At the LDA level, MgCr4S8 in R3m, #160 (+1.5% [11-20] uniaxial strain) (remark: doubtful: the average over energy may be far from the value at the Fermi level itself, and can even change the other way) shows a density of states within about 0.4 eV of the Fermi level of 0.402 states/eV per atom. At the GGA-PBEsol level, Fe2IrCo in Cmmm, #65 shows a density of 12.58 g/cm³, a mean distance to the nearest neighbour of 2.429 Å, a lattice constant a of 5.745 Å, a lattice constant c of 2.786 Å and a mean distance from the Ir site to its 14 nearest neighbours of 2.692 Å. According to HSEsol, Pb2CdSeTe2 in P-3m1, #164 has a calculated smallest direct gap of 1.093 eV. At the PET-OMAD-S (machine-learned potential) level, 6H-SiC in P63mc (started as P63mc) shows a volume of 10.3 Å³/atom. As measured, it has a volume of 10.36 Å³/atom (6-layer polytype, diffraction). At the PET-OMat-S (machine-learned potential) level, CoPdNi2Si8 in Cm, #8 shows a formation energy of -0.35 eV/atom. According to GGA-PBE, Sr3PbF8 in Pm-3m (on the lattice of Ca3PbF8) (remark: without LO-TO splitting) has a highest zone-center phonon frequency of 396 cm-1. According to r²SCAN, chalcopyrite cadmium germanium phosphide (-0.75% [100] uniaxial strain) has a calculated smallest direct gap of 1.259 eV. In the lab, unstrained CdGeP2 (I-42d) shows a band gap of 1.8 eV (0 K). At the GGA-PBE level, In4Ga2Sb3As3 in P-4m2 (+1% uniaxial strain along [110]) shows a mean transverse strain of -0.350 %.